As measured, PtS2 (1T layered, P-3m1) has a band gap of 1.03 eV (few layers, film, 3.8 nm, 77 K, STS). HSEsol predicts that a two-dimensional crystal of PtS2 (platinum sulfide) in R-3m, rhombohedral (3 layers thick) has a calculated electronic band gap of 1.73 eV.
TASK gives the Hf-Ru-Ga compound HfRuGa in P-62m, hexagonal a calculated electronic band gap of 0.00 eV.
HSE06 hybrid DFT predicts that the (001) surface of RbHgBr3 in C2/m (10.2 Å film) has a calculated electronic band gap of 3.72 eV.
HSE06+D3(BJ) gives a two-dimensional crystal of MoReS4 (molybdenum rhenium sulfide) in Cm, monoclinic (1-layer) a calculated electronic band gap of 0.98 eV.
HSE12 predicts that KNa2P (potassium sodium phosphide) in Pmmn, orthorhombic has a calculated electronic band gap of 1.08 eV.
r2SCAN meta-GGA gives a (10-11)-oriented surface of Ti-V-W compound Ti2V2W3 in R-3m, rhombohedral (thickness t = 11.2 Å) a calculated electronic band gap of 0.00 eV.
HSE06 hybrid DFT predicts that the (11-20) surface of FeCo6Pd in P3m1 (6.3 Å film) has a calculated electronic band gap of 0.00 eV.
SOGGA gives the (100) surface of SrCu2Si2 in I4/mmm (4.1 Å film) a calculated electronic band gap of 0.00 eV.
WC predicts that the Y-Ni-Ga compound Y4Ni3Ga in Pmm2, orthorhombic has a calculated electronic band gap of 0.00 eV.
HSE06 hybrid DFT predicts that a (1 0 0)-oriented surface of Rh-Ga compound Rh3Ga in Pmmn, orthorhombic (thickness t = 4.4 Å) has a calculated electronic band gap of 0.00 eV.
optPBE-vdW predicts that a sheet of PdV2S2Se4 in C2/m (2 layers) has a calculated electronic band gap of 0.00 eV.
DFT (PBEsol) predicts that a (1 0 0)-oriented surface of Co2ZrGe2 (cobalt zirconium germanide) in I4/mmm, tetragonal (thickness t = 5.7 Å) has a calculated electronic band gap of 0.00 eV.
HISS predicts that ordered TiIn0.5Al0.5 in P4/mmm, tetragonal has a calculated electronic band gap of 0.00 eV.
r2SCAN meta-GGA predicts that AlGaMgS3Te in P1, triclinic has a calculated electronic band gap of 2.73 eV.
DFT (PBEsol) predicts that the (010) surface of MgZnS2 in Pmc21 (6.8 Å film) has a calculated electronic band gap of 2.94 eV.
Experiment gives bulk ScSr2O3F (K2MgF4-type layered perovskite, I4/mmm) a band gap of 5.38 eV (powder, diffuse reflectance spectroscopy). DFT (PBEsol) gives a (1 0 0)-oriented surface of ScSr2O3F in P4/nmm, tetragonal (thickness t = 4.0 Å) a calculated electronic band gap of 3.34 eV.
r2SCAN+rVV10 predicts that a (0 0 1)-oriented surface of Zr-Ti-Pd compound ZrTiPd in P4/nmm, tetragonal (thickness t = 10.5 Å) has a calculated electronic band gap of 0.00 eV.
OFR2 gives Zr2Nb2C3 (zirconium niobium carbide) in R-3m, rhombohedral a calculated electronic band gap of 0.00 eV.
When NbSn2 (Fddd) is measured, the band gap is 0 eV (a metal, no gap). HSE06 hybrid DFT predicts that the Nb-Sn compound NbSn2 in I4/mcm, tetragonal has a calculated electronic band gap of 0.00 eV.
DFT (PBEsol) gives a film with its surfaces parallel to the (100) planes of Zr2Ni2Sb (zirconium nickel antimonide) (thickness ≈ 10 Å, indices referred to the ordered cell, Co substituted for the outermost Ni) a calculated electronic band gap of 0.00 eV.
DFT-LDA predicts that PdNiGe2 (palladium nickel germanide) in P21/m, monoclinic has a calculated electronic band gap of 0.00 eV.
DFT-LDA predicts that the (001) surface of AgGaOS in P21/c (5.8 Å film) has a calculated electronic band gap of 1.80 eV.
HSE06 hybrid DFT gives a (0 1 0)-oriented surface of Y2IrSi (yttrium iridium silicide) in Amm2, orthorhombic (thickness t = 4.1 Å) a calculated electronic band gap of 0.00 eV.
HSE06 hybrid DFT predicts that a (10-11)-oriented surface of Ta-Mo compound Ta2Mo5 in R-3m, rhombohedral (thickness t = 11.4 Å) has a calculated electronic band gap of 0.00 eV.